Compound, Symmetry, measured, Theory, Theoretical minimum direct band gap [eV]
Ca2ZnO3, Immm, -, HSE06@PBE, 4.368
tetragonal rutile SnO2, -, "band gap 3.6 eV (300 K, optical)", r²SCAN, 1.669